First-principles data

We ran DFT-PBE on LiLaHfTiO6 [F-43m] and found that its atomic volume is 12.8 A^3/atom.
We ran r²SCAN+D3(BJ) on LiPSe2 [C2/m] and found that its atomic volume is 20.8 A^3/atom.
We ran CHGNet 0.3.0 (machine-learned potential) on rock-salt AlAs [Fm-3m] and found that its atomic volume is 18.5 A^3/atom. In experiments on AlAs (F-43m), the volume is 22.67 Å³/atom (diffraction).
When MgAgAs-type ScAuSn (ε_[001] = +1.5%, uniaxial) is calculated with DFT-PBEsol, the atomic volume is 22.3 A^3/atom. In the lab, unstrained ScAuSn (F-43m) shows a volume of 22.04 Å³/atom (diffraction).
We ran DFT-PBE on Ta2Ir3Pt3B2 [P4mm] and found that its atomic volume is 15.0 A^3/atom.
We ran DFT-PBE on PtNiGe2 [P2_1/m] ((001) plane strained biaxially by +1%) and found that its atomic volume is 15.5 A^3/atom.
When ordered GaTe0.25Se0.375S0.375 [P3m1] is calculated with PBE+D3(BJ), the atomic volume is 24.6 A^3/atom.
When Au2I3 [R-3c] is calculated with DFT-PBEsol, the atomic volume is 30.0 A^3/atom.